Compound  Space group  Case  Theory  Remark  Result  experiment
Zr5Ru4Cu  P4/mmm, no. 123  -  PBEsol  -  second-order elastic constant C33 269.2 GPa; second-order elastic constant C44 65.36 GPa; ν (Hill average) 0.320; longitudinal wave speed c_L in a polycrystal 5.524 km/s; polycrystalline shear wave velocity 2.842 km/s; Debye temperature from elastic wave velocities 369.3 K  -
ZrMo3C2N2 (010)  C2/m, no. 12  thickness t = 4.4 Å  HSE06  -  calculated energy band gap 0.00 eV  -
WMo2SnS8  Pm  -  r2SCAN+D3(BJ)  -  average interlayer spacing 6.111 Å  -
CdHgV2O6  P1  -  r2SCAN+D3(BJ)  -  Debye temperature from elastic wave velocities 226.3 K  -
LiScPdSn  F-43m, no. 216  V_Sc⁰ defect, supercell size: 32 atoms, reference: pure elements  PBEsol  -  ΔE_f 1.45 eV  -
β-magnesium molybdate  -  Sb_Mo defect (site 2 of 2), 1-in-4 replacement  HSE06  -  calculated largest energy gap near the Fermi level 3.595 eV; calculated HOMO-LUMO gap 0.715 eV; net spin magnetic moment per cell 1 Bohr magnetons; maximum spin magnetic moment on a single atom 0.408 Bohr magnetons  undoped MgMoO4 (C2/m): band gap 4.97 eV (single crystal, optical absorption edge)
NiCu8Al3  C2  Au substituting for Cu (site 5 of 5), 1 in 32  PBEsol  -  average DOS within approximately ±0.4 eV of the Fermi level 0.354 states/eV per atom  -
Y4C2Te  P21/m, no. 11  V_Te⁰ defect, 28 atoms per supercell  vdW-DF2  -  average DOS within approximately ±0.4 eV of the Fermi level 0.601 states/eV per atom  -
TiNiAg  I4mm  Al substituting for Ni, 1 in 9  PBEsol  -  average DOS within approximately ±0.4 eV of the Fermi level 0.590 states/eV per atom  -
V2Te  P4/nmm  -  r2SCAN+SOC  -  average DOS within approximately ±0.4 eV of the Fermi level 0.764 states/eV per atom  -
HfTa2Nb2C5  C2/m  neutral Hf-on-Ta antisite, 30-atom cell, from the pure elements  PBEsol  -  ΔE_f -0.69 eV  -
TaPtSe3Te  Cm, no. 8  freestanding sheet, 4L  HSE06+D3(BJ)  doubtful  work function Φ 4.29 eV  -
VFeMnGeN  Fmmm, no. 69  -  r2SCAN  doubtful: it includes the strain energy of another functional's geometry  E_f -0.34 eV atom⁻¹  -
WO2  Fm-3m  -  r2SCAN  -  lattice parameter a 4.904 Å  -
CrAu12In3  P4/mmm, no. 123  V_In⁰ defect (site 1 of 2), 32 atoms per supercell  PBEsol  -  average DOS within approximately ±0.4 eV of the Fermi level 0.380 states/eV per atom; near-E_F spin polarization -0.84 %; maximum spin magnetic moment on a single atom 3.763 Bohr magnetons  -
InGa3Al3N7  R3m, no. 160  V_Ga⁰ defect (site 1 of 3), supercell size: 42 atoms, reference: pure elements  r2SCAN+rVV10  doubtful: it includes the strain energy of another functional's geometry  ΔE_f 7.33 eV  -
Ba3Au2Zn2As4  P-3m1, no. 164  Co_Au defect, 1-in-6 replacement  PET-OMat-S+D3(BJ) (machine-learned potential)  -  energy of substitution 1.17 eV  -
ordered InAs0.4Sb0.6  C2/m, no. 12  -  r2SCAN  -  lattice parameter a 13.99 Å; cell parameter along the b axis 4.161 Å; c lattice constant 10.39 Å  -
Ca3PdAl3Ge2 (10-10)  P-62m, no. 189  thickness t = 6.0 Å  HSE06  -  calculated energy band gap 0.00 eV  -
CrB-type nickel monoboride  -  He_i⁰ defect, B-rich environment, 24 atoms per supercell  LAK  doubtful: it includes the strain energy of another functional's geometry  ΔE_f 6.21 eV  -
Nb3Mo2Ru  -  (010) film, about 14 Å thick ({110} on the underlying cubic axes), with Ag for the outermost Ru  HSE06  -  average DOS within approximately ±0.2 eV of the Fermi level 0.475 states/eV per atom  -
Pt7Ag5  C2/m, no. 12  V_Pt⁰ defect (next to 6 Ag and 6 Pt), 36 atoms per supercell  HSE06  -  average DOS within approximately ±0.4 eV of the Fermi level 0.468 states/eV per atom  -
Sc2PBi  R-3m, no. 166  Hf_Sc defect, 1-in-14 replacement  optB88-vdW  -  average DOS within approximately ±0.4 eV of the Fermi level 0.408 states/eV per atom  -
Ta8HfVB12  C2/m, no. 12  -  r2SCAN  -  V/N 10.6 Å3/atom  -